| Crystal | Space group | System | Theory | Remark | Cell volume per atom [Å3/atom] | experiment |
|---|---|---|---|---|---|---|
| B24 Gd3 La1 | P4/mmm | - | PBE+U | - | 10.0 | - |
| Nb1 O8 Ti1 V2 | Cmmm | -1.5% equibiaxial strain in (001) | DFT-PBEsol | - | 10.2 | - |
| TiTaO4 | Pmn21 | +1% biaxial strain in the (100) plane | DFT-PBE | - | 11.6 | - |
| scandium(III) oxide (Sc2O3) | R3m | -2.4% strain applied along the [11-20] axis | DFT-PBEsol | - | 12.0 | unstrained Sc2O3 (Ia-3): volume 11.89 Å³/atom (296 K, diffraction) |
| Cu1 I1 P1 Sb1 | P3m1 | - | optB88-vdW | - | 25.2 | - |
| Ca3AsSb | Pm-3m | +2.4% uniaxial strain along [110] | PBE+D3(BJ) | - | 32.1 | - |
| Sr4Mn2V2O9 | Fmmm | - | PBE+U | - | 14.7 | - |
| M-yttrium niobate | - | - | DFT-PBEsol | - | 12.1 | volume 12.22 Å³/atom (diffraction) |
| Ru1 Ta2 W1 | P4/mmm | -3% strain applied along the [110] axis | PET-OMat-S (machine-learned potential) | - | 16.4 | - |
| ordered In2S1.5Te1.5 | C2/m | - | r2SCAN+rVV10 | - | 27.8 | - |
| Sn2GeSeTe2 | P-3m1 | -0.5% biaxial strain in the (10-10) plane | DFT (LDA) | - | 27.4 | - |
| FeNi2Sn3 | Cmmm | - | AM05 | - | 16.6 | - |
| titanium nitride fluoride (TiNF) | F-43m | - | vdW-DF-C09 | - | 9.7 | - |
| As4 I1 N1 | P3m1 | - | rev-vdW-DF2 | - | 21.3 | - |
| ordered W0.5Mo0.5Se2 | P-3m1 | +1.5% equibiaxial strain in (0001) | GFN1-xTB (tight binding) | - | 19.8 | - |
| Al1 Ga1 N1 Sb1 | Pmm2 | - | PET-OMAD-S (machine-learned potential) | - | 18.2 | - |
| C15 ScAl2 | Fd-3m | - | DFT-PBEsol | - | 17.8 | - |
| Al3GaP4 | Cm | - | PET-MAD-S 1.6 (machine-learned potential) | - | 20.5 | - |
| Cs2Pt3S2Se2 | Fmm2 | +2% biaxial strain in the (001) plane | PET-OMAD-S+D3(BJ) (machine-learned potential) | - | 25.5 | - |
| Al2 In1 N4 Sc1 | P3m1 | - | PET-OMat-S (machine-learned potential) | - | 12.9 | - |
| vanadium diselenide (VSe2) | P-3m1 | - | PBE+D3(BJ) | not the ground state | 18.8 | - |
| Ba2 Bi1 S6 Ta1 | Fm-3m | - | DFT-PBEsol | - | 26.0 | - |
| strontium aluminum tantalate (Sr2AlTaO6) | P4/mmm | -2% equibiaxial strain in (001) | DFT-PBEsol | - | 11.7 | - |
| O1 Se1 Zr1 | P213 | - | optB88-vdW | - | 16.8 | - |